## B2CTe, 2D form
rev-vdW-DF2 results
cell parameter a: 3.068 Å
mean nearest-neighbour distance: 1.802 Å
distance between the outermost atomic planes: 3.116 Å

## BiSbSe2Te, 2D form, 180°-twisted bilayer, Se-on-Sb stacking
PBE0@PBE results
computed band gap Eg: 1.51 eV

## ZnHgHf2O6 in R32, 1 + 1 superlattice
PBE0@PBE results
computed band gap Eg: 4.21 eV

## HfNbCN in P3m1
r²SCAN results
ΔHf: -1.26 eV atom⁻¹

## BaSrCl4 in Pmmn, superlattice with a 2 + 2 repeat
GGA-PBE results
average distance between Ba and its 8 nearest neighbours: 3.173 Å

## 3C-GaP
PBE+D3 results
harmonic average of the effective mass of holes over crystal directions: 0.205 mₑ
lab value: hole mass = 0.5 m_e (298 K)

## RbLaHfZrO6 in Cm, 1 + 1 superlattice
SevenNet-0 (machine-learned potential) results
Γ-point frequency of the computational cell's topmost phonon branch: 732.8 1/cm

## ZrTe2, sheet
PBE+D3(BJ) results
cell parameter a: 3.891 Å
mean nearest-neighbour distance: 2.898 Å
distance between the outermost atomic planes: 3.662 Å

## Ni3S2 in R32
LDA results
computed band gap Eg: 0.00 eV
lab value: band gap = 0 eV (a metal, no gap)

## CrSiMo2N4 in P-3m1, superlattice with a 2 + 2 repeat
PW91 results
N(E) within ~0.4 eV of EF: 0.476 states/eV per atom

## In2AlGaN2As2 in Pmm2, 1 + 1 superlattice
GGA-PBE results
N(E) within ~0.4 eV of EF: 0.244 states/eV per atom

## Janus SnSSe
HSE06 results
computed band gap Eg: 1.47 eV
lab value: SnSSe (alloy, P-3m1): band gap = 1.59 eV (nanostructure, diffuse reflectance)

## ZrTiN2 in C2/m
r²SCAN results
remark: doubtful
ΔHf: -1.93 eV atom⁻¹

## HfSTe, 2D form, 180°-twisted bilayer, S-on-Te stacking
LDA results
computed band gap Eg: 0.00 eV

## AgAlSeS in P-4, 2 + 2 superlattice
PW91 results
volume: 23.7 Å^3/atom

## AlInGa2N2As2 in Pmm2, superlattice with a 2 + 2 repeat
GGA-PBEsol results
ΔHf: -0.19 eV atom⁻¹

## TiMoSiGe in P-6m2, superlattice with a 4 + 4 repeat
PET-OMAD-S (machine-learned potential) results
ΔHf: -0.37 eV atom⁻¹

## RuSi2 in Fm-3m
GGA-PBEsol results
N(E) within ~0.4 eV of EF: 0.634 states/eV per atom

## InTe, 2D form, two stacked monolayers, same orientation, tellurium over hollow sites
HSE06 results
computed band gap Eg: 1.63 eV

## Bi2SeTe2, 2D form, 180°-twisted bilayer, Te-on-Se stacking
MS2 results
computed band gap Eg: 0.59 eV

## In3GaTe2S2 in P3m1
PET-OMat-S+D3(BJ) (machine-learned potential) results
bulk modulus B: 29 GPa

## ZnCdTe2 in P3m1, 3 + 3 superlattice
GGA-PBE results
density: 5.470 g cm⁻³
mean nearest-neighbour distance: 2.747 Å
cell parameter a: 4.510 Å
c lattice constant: 22.39 Å
average distance between Zn and its 4 nearest neighbours: 2.722 Å
average distance between Cd and its 4 nearest neighbours: 2.830 Å

## HfVRe in Imma
GGA-PBEsol results
ΔHf: -0.41 eV atom⁻¹

## Ta2CN in P-6m2, 1 + 1 superlattice
GGA-PBE results
density: 14.31 g cm⁻³
mean nearest-neighbour distance: 2.249 Å
cell parameter a: 3.004 Å
c lattice constant: 5.763 Å
average distance between N and its 6 nearest neighbours: 2.267 Å
average distance between C and its 6 nearest neighbours: 2.242 Å

## VS2, sheet
r²SCAN results
electron affinity χ: 5.79 eV

## Mg2CdP2 in P-4m2
PBE+D3 results
volume: 20.0 Å^3/atom

## BN, 2D form, 2L, parallel orientation, N eclipsing N
LDA results
computed minimum direct band gap: 3.940 eV

## AgCuIn2S4 in I-4
PET-OMat-S (machine-learned potential) results
volume: 23.4 Å^3/atom

## Sn2Ge2S3Se4Te in P3m1, superlattice with a 4 + 4 repeat
r2SCAN+D3(BJ) results
N(E) within ~0.4 eV of EF: 0.193 states/eV per atom

## MoB4 in Immm
GGA-PBEsol results
ΔHf: -0.21 eV atom⁻¹

## TaSe2, 2D form, two stacked monolayers, same orientation, selenium over hollow sites
LDA results
N(E) within ~0.2 eV of EF: 0.800 states/eV per atom

## TiMo2RuC2 in Imm2
PET-OMAD-S (machine-learned potential) results
Debye temperature ΘD from the average sound velocity: 526.9 K